formula  space group  case  functional  remark  result  observed
CuAl2-type FeGe2  -  +1.6% (110) biaxial strain  OFR2  -  computed band gap 0.00 eV  unstrained FeGe2 (I4/mcm): band gap = 0 eV (metallic, no gap)
tetragonal GeP  I4mm  -  r2SCAN  without LO-TO splitting  highest zone-center phonon frequency 335 cm⁻¹  GeP (C2/m): highest zone-centre phonon = 375 cm⁻¹ (single crystal, polarised Raman)
K2GeBr4  C2/m, #12  +1% (001) biaxial strain  PBEsol  -  energy relative to the unstrained cell 0.547 meV/atom; mean in-plane stress, positive in tension 0.276 GPa  -
CuGeF6  P-1  -0.5% biaxial strain in the (001) plane  SevenNet-0 (machine-learned potential)  -  energy relative to the unstrained cell 0.069 meV/atom; mean in-plane stress, positive in tension -0.175 GPa  -
Sn2ScLiO6  R3, #146  at the lattice parameters of LiAlSn2O6  PBEsol  without LO-TO splitting  highest zone-center phonon frequency 732 cm⁻¹  -
ZrSn2S3Te3  P3m1, #156  -  HSE06  doubtful: it includes the strain energy of another functional's geometry  formation energy -0.60 eV per atom  -
Ag3SO4F  P-43m, #215  uniaxial [110] strain of -3%  TM  -  volume 13.6 Å³ per atom  -
Ta4Zr4SiGe3  I4mm, #107  -  r²SCAN+rVV10  -  density of states within about 0.4 eV of the Fermi level 0.417 states/eV per atom  -